With DFT-PBEsol, we obtain for the Ca-Bi compound CaBi2 (space group Cmcm, #63) a volume per atom of 29.9 Å³/atom. In experiments on it, the volume is 30.82 Å³/atom (diffraction).